Relaxed structures from a DFT study of interstitial Na in GaN (P63mc)

They can include metastable forms, forms that only their symmetry keeps from distorting, and reference structures, such as a clean host or a free molecule. Many lattices were held, and may come from another functional.

A supercell with the defect (36 Ga, 36 N and 1 Na atoms, charge +1), relaxed in r2SCAN:
73
Lattice="9.567 0 0 4.7835 8.2853 0 0 0 10.3854" pbc="T T T"
Ga 3.191 1.847 0.004
Ga 4.786 4.605 0.005
Ga 11.164 4.605 0.005
Ga 6.378 7.365 0.004
Ga 9.572 7.365 0.004
Ga 12.759 7.367 0.005
N 6.449 1.881 1.904
N 9.491 1.881 1.904
N 7.97 4.516 1.904
N 3.186 1.821 1.977
N 4.783 4.599 1.962
N 11.156 4.599 1.963
N 6.39 7.371 1.977
N 9.549 7.371 1.977
N 12.753 7.365 1.962
Ga 1.443 1.004 2.499
Ga 4.929 1.004 2.499
Ga 7.97 6.271 2.499
Ga 7.97 0.909 2.606
Ga 3.186 3.681 2.602
Ga 6.367 3.685 2.606
Ga 9.572 3.685 2.606
Ga 4.78 6.441 2.602
Ga 11.159 6.442 2.602
Na 3.188 -0.001 3.546
N 1.57 0.939 4.551
N 4.813 0.939 4.551
N 7.975 0.923 4.554
N 3.191 3.7 4.556
N 6.381 3.684 4.554
N 9.569 3.685 4.554
N 4.772 6.439 4.556
N 7.975 6.415 4.551
N 11.177 6.439 4.556
Ga 6.39 1.849 5.209
Ga 9.559 1.849 5.209
Ga 4.786 4.606 5.202
Ga 7.975 4.594 5.209
Ga 11.164 4.606 5.202
Ga 12.758 7.367 5.202
Ga 3.191 1.91 5.253
Ga 6.323 7.335 5.253
Ga 9.626 7.335 5.253
N 3.186 1.843 7.179
N 6.375 1.838 7.156
N 9.565 1.838 7.156
N 4.777 4.603 7.152
N 7.97 4.601 7.156
N 11.163 4.603 7.152
N 6.371 7.36 7.179
N 9.568 7.36 7.179
N 12.753 7.358 7.152
Ga 1.588 0.921 7.805
Ga 4.785 0.921 7.805
Ga 7.97 0.912 7.779
Ga 3.186 3.691 7.81
Ga 6.37 3.683 7.779
Ga 9.57 3.683 7.779
Ga 4.771 6.436 7.81
Ga 7.97 6.437 7.805
Ga 11.168 6.436 7.81
N 7.975 0.912 9.727
N 6.372 3.689 9.727
N 9.579 3.69 9.727
N 1.595 0.924 9.762
N 4.788 0.924 9.762
N 3.192 3.686 9.76
N 4.785 6.445 9.76
N 7.975 6.444 9.762
N 11.165 6.446 9.76
Ga 6.399 1.854 10.334
Ga 9.551 1.854 10.334
Ga 7.975 4.584 10.334

A supercell with the defect (96 Ga, 96 N and 1 Na atoms, charge +1), relaxed in r2SCAN:
193
Lattice="12.756 0 0 6.378 11.047 0 0 0 15.5782" pbc="T T T"
Ga 3.189 1.847 -0.001
Ga 7.969 10.125 0
Ga 11.166 10.125 -0.001
N 9.566 1.847 1.946
N 6.469 1.894 1.907
N 12.663 1.895 1.907
N 7.977 4.599 1.946
N 11.155 4.599 1.946
N 9.567 7.257 1.906
N 3.188 1.824 1.975
N 4.784 4.6 1.956
N 14.348 4.6 1.956
N 6.38 7.364 1.956
N 12.752 7.364 1.956
N 15.944 7.364 1.956
N 7.987 10.135 1.975
N 11.146 10.134 1.975
N 14.348 10.128 1.956
N 17.541 10.128 1.956
Ga 1.432 1.014 2.497
Ga 4.944 1.013 2.496
Ga 9.567 9.018 2.497
Ga 8.007 0.916 2.599
Ga 11.125 0.917 2.6
Ga 3.188 3.685 2.599
Ga 6.392 3.714 2.599
Ga 9.566 3.682 2.595
Ga 12.741 3.714 2.6
Ga 4.78 6.446 2.596
Ga 7.951 6.415 2.6
Ga 11.182 6.415 2.6
Ga 14.353 6.446 2.596
Ga 6.374 9.204 2.599
Ga 12.758 9.203 2.599
Ga 15.944 9.202 2.596
Na 3.189 -0.001 3.529
N 1.565 0.938 4.547
N 4.813 0.937 4.547
N 9.568 9.171 4.547
N 7.977 0.921 4.552
N 11.158 0.921 4.552
N 3.19 3.705 4.556
N 6.381 3.686 4.552
N 9.568 3.683 4.551
N 12.754 3.686 4.552
N 4.783 6.445 4.551
N 7.971 6.441 4.552
N 11.164 6.441 4.552
N 14.353 6.445 4.551
N 6.36 9.195 4.556
N 12.776 9.195 4.556
N 15.946 9.205 4.551
Ga 9.567 1.845 5.2
Ga 3.189 1.91 5.248
Ga 6.395 1.851 5.208
Ga 12.739 1.851 5.209
Ga 4.791 4.613 5.2
Ga 7.976 4.601 5.2
Ga 11.159 4.602 5.2
Ga 14.345 4.613 5.2
Ga 9.568 7.345 5.209
Ga 6.374 7.354 5.2
Ga 12.762 7.354 5.2
Ga 15.946 7.365 5.196
Ga 7.913 10.092 5.248
Ga 11.222 10.092 5.248
Ga 14.363 10.127 5.2
Ga 17.528 10.127 5.2
N 15.944 7.364 7.15
N 3.188 1.845 7.173
N 6.38 1.842 7.158
N 9.566 1.84 7.152
N 12.753 1.842 7.158
N 4.784 4.602 7.153
N 7.972 4.602 7.152
N 11.161 4.602 7.152
N 14.349 4.602 7.153
N 6.378 7.363 7.153
N 9.566 7.361 7.158
N 12.755 7.363 7.153
N 7.968 10.124 7.173
N 11.164 10.123 7.173
N 14.35 10.126 7.153
N 17.539 10.126 7.153
Ga 1.587 0.924 7.807
Ga 4.789 0.923 7.807
Ga 7.974 0.919 7.798
Ga 11.158 0.919 7.798
Ga 3.188 3.694 7.808
Ga 6.378 3.684 7.798
Ga 9.566 3.682 7.792
Ga 12.755 3.684 7.798
Ga 4.782 6.444 7.795
Ga 7.97 6.441 7.798
Ga 11.163 6.441 7.798
Ga 14.351 6.444 7.795
Ga 6.366 9.199 7.808
Ga 9.566 9.198 7.807
Ga 12.766 9.199 7.808
Ga 15.945 9.204 7.795
N 9.568 3.683 9.743
N 4.783 6.445 9.748
N 14.352 6.445 9.748
N 15.946 9.205 9.748
N 1.596 0.921 9.756
N 4.784 0.921 9.756
N 7.972 0.92 9.75
N 11.163 0.92 9.75
N 3.19 3.683 9.756
N 6.377 3.683 9.75
N 12.758 3.683 9.751
N 7.973 6.446 9.75
N 11.163 6.446 9.751
N 6.378 9.206 9.756
N 9.568 9.207 9.756
N 12.757 9.206 9.756
Ga 3.19 1.843 10.396
Ga 6.38 1.842 10.391
Ga 9.568 1.843 10.383
Ga 12.756 1.842 10.391
Ga 4.784 4.606 10.39
Ga 7.974 4.603 10.383
Ga 11.161 4.603 10.383
Ga 14.351 4.606 10.39
Ga 6.377 7.364 10.39
Ga 9.568 7.364 10.391
Ga 12.759 7.364 10.39
Ga 15.946 7.365 10.389
Ga 7.973 10.127 10.396
Ga 11.163 10.126 10.396
Ga 14.354 10.126 10.39
Ga 17.538 10.126 10.39
N 6.377 1.84 12.347
N 9.566 1.843 12.336
N 12.755 1.841 12.347
N 4.78 4.605 12.343
N 7.973 4.602 12.336
N 11.159 4.602 12.336
N 14.352 4.605 12.344
N 6.374 7.365 12.344
N 9.566 7.365 12.347
N 12.758 7.365 12.344
N 15.944 7.364 12.345
N 14.35 10.123 12.344
N 17.538 10.123 12.344
N 3.188 1.84 12.353
N 7.972 10.126 12.353
N 11.16 10.126 12.353
Ga 1.593 0.921 12.986
Ga 4.783 0.921 12.986
Ga 7.977 0.917 12.969
Ga 11.155 0.917 12.969
Ga 3.188 3.684 12.983
Ga 6.377 3.688 12.969
Ga 9.566 3.682 12.974
Ga 12.755 3.688 12.969
Ga 4.781 6.445 12.983
Ga 7.966 6.441 12.969
Ga 11.166 6.441 12.969
Ga 14.351 6.445 12.983
Ga 6.376 9.205 12.983
Ga 9.566 9.205 12.986
Ga 12.757 9.205 12.983
Ga 15.944 9.204 12.983
N 7.983 0.916 14.924
N 11.152 0.916 14.924
N 3.189 3.683 14.943
N 6.378 3.695 14.924
N 9.567 3.683 14.932
N 12.756 3.695 14.924
N 4.783 6.446 14.941
N 7.963 6.439 14.924
N 11.172 6.439 14.924
N 14.352 6.446 14.941
N 6.379 9.207 14.943
N 12.757 9.207 14.943
N 15.946 9.206 14.941
N 1.589 0.925 14.953
N 4.789 0.925 14.953
N 9.568 9.2 14.953
Ga 6.405 1.857 15.526
Ga 12.73 1.858 15.526
Ga 9.567 7.335 15.526
Ga 9.567 1.843 15.567
Ga 4.784 4.606 15.574
Ga 7.974 4.603 15.567
Ga 11.161 4.603 15.567
Ga 14.35 4.606 15.574
Ga 6.377 7.364 15.574
Ga 12.758 7.364 15.574
Ga 15.946 7.366 15.576
Ga 14.353 10.127 15.574
Ga 17.538 10.127 15.574

A supercell with the defect (36 Ga, 36 N and 1 Na atoms, charge +1), relaxed in HSE06 with r2SCAN's correction to the forces for the k-mesh:
73
Lattice="9.5511 0 0 4.7755 8.2715 0 0 0 10.3603" pbc="T T T"
Ga 3.186 1.844 0.002
Ga 4.778 4.597 0.004
Ga 11.145 4.597 0.004
Ga 6.366 7.353 0.002
Ga 9.556 7.353 0.002
Ga 12.737 7.355 0.004
N 6.436 1.877 1.901
N 9.477 1.876 1.901
N 7.956 4.511 1.901
N 3.181 1.82 1.972
N 4.775 4.591 1.959
N 11.137 4.591 1.959
N 6.378 7.358 1.972
N 9.534 7.358 1.972
N 12.732 7.353 1.959
Ga 1.442 1.002 2.492
Ga 4.92 1.002 2.492
Ga 7.957 6.261 2.492
Ga 7.957 0.909 2.598
Ga 3.181 3.675 2.595
Ga 6.358 3.678 2.598
Ga 9.555 3.678 2.598
Ga 4.772 6.431 2.595
Ga 11.141 6.431 2.595
Na 3.184 0 3.54
N 1.567 0.937 4.543
N 4.806 0.937 4.543
N 7.962 0.922 4.543
N 3.186 3.694 4.546
N 6.37 3.678 4.543
N 9.553 3.678 4.542
N 4.765 6.428 4.546
N 7.962 6.403 4.543
N 11.159 6.428 4.546
Ga 6.38 1.846 5.195
Ga 9.543 1.846 5.195
Ga 3.186 1.907 5.242
Ga 4.777 4.598 5.188
Ga 7.961 4.586 5.195
Ga 11.145 4.598 5.188
Ga 6.311 7.321 5.242
Ga 9.611 7.321 5.242
Ga 12.737 7.354 5.188
N 6.364 1.835 7.139
N 9.549 1.835 7.139
N 4.769 4.595 7.135
N 7.957 4.593 7.139
N 11.144 4.595 7.135
N 12.732 7.346 7.135
N 3.181 1.84 7.163
N 6.361 7.348 7.163
N 9.552 7.348 7.163
Ga 1.585 0.92 7.784
Ga 4.778 0.92 7.784
Ga 7.957 0.911 7.759
Ga 3.181 3.685 7.79
Ga 6.36 3.677 7.759
Ga 9.554 3.677 7.76
Ga 4.763 6.426 7.79
Ga 7.957 6.426 7.785
Ga 11.15 6.426 7.79
N 1.592 0.923 9.739
N 4.78 0.923 9.739
N 7.962 0.912 9.704
N 3.186 3.68 9.737
N 6.361 3.683 9.704
N 9.562 3.683 9.704
N 4.777 6.435 9.737
N 7.962 6.433 9.739
N 11.147 6.435 9.737
Ga 6.388 1.851 10.308
Ga 9.534 1.851 10.308
Ga 7.961 4.576 10.308

A supercell with the defect (36 Ga, 36 N and 1 Na atoms, charge +1), relaxed in PBEsol with r2SCAN's correction to the forces for the k-mesh:
73
Lattice="9.5416 0 0 4.7708 8.2633 0 0 0 10.3637" pbc="T T T"
Ga 3.183 1.843 0.004
Ga 4.773 4.593 0.005
Ga 11.135 4.593 0.005
Ga 6.361 7.346 0.004
Ga 9.547 7.346 0.004
Ga 12.725 7.348 0.005
N 6.434 1.877 1.897
N 9.462 1.878 1.897
N 7.948 4.5 1.897
N 3.177 1.818 1.971
N 4.77 4.587 1.958
N 11.127 4.587 1.958
N 12.719 7.345 1.958
N 6.372 7.35 1.971
N 9.525 7.35 1.971
Ga 1.436 1.003 2.493
Ga 4.919 1.003 2.493
Ga 7.948 6.25 2.493
Ga 7.948 0.906 2.601
Ga 3.177 3.671 2.597
Ga 6.35 3.675 2.601
Ga 9.547 3.675 2.601
Ga 4.768 6.425 2.597
Ga 11.129 6.425 2.597
Na 3.18 0 3.547
N 1.562 0.939 4.544
N 4.804 0.938 4.544
N 7.954 0.921 4.543
N 3.183 3.692 4.545
N 6.364 3.675 4.543
N 9.544 3.675 4.544
N 4.76 6.421 4.545
N 7.954 6.394 4.544
N 11.149 6.421 4.545
Ga 6.375 1.845 5.199
Ga 9.533 1.845 5.2
Ga 3.183 1.907 5.245
Ga 4.773 4.593 5.191
Ga 7.954 4.58 5.2
Ga 11.135 4.593 5.191
Ga 6.305 7.314 5.245
Ga 9.603 7.313 5.245
Ga 12.725 7.348 5.191
N 6.358 1.834 7.141
N 9.538 1.833 7.141
N 4.764 4.59 7.136
N 7.948 4.588 7.141
N 11.133 4.59 7.136
N 12.719 7.338 7.136
N 3.177 1.838 7.165
N 6.354 7.34 7.165
N 9.543 7.34 7.165
Ga 1.583 0.918 7.788
Ga 4.772 0.918 7.788
Ga 7.948 0.909 7.763
Ga 3.178 3.682 7.794
Ga 6.352 3.674 7.763
Ga 9.544 3.673 7.763
Ga 4.758 6.419 7.794
Ga 7.948 6.419 7.788
Ga 11.139 6.419 7.794
N 1.591 0.922 9.741
N 4.776 0.922 9.741
N 7.954 0.91 9.705
N 3.184 3.677 9.739
N 6.354 3.681 9.705
N 9.554 3.681 9.705
N 4.772 6.429 9.739
N 7.954 6.427 9.741
N 11.136 6.429 9.74
Ga 6.382 1.85 10.311
Ga 9.525 1.85 10.311
Ga 7.954 4.572 10.311
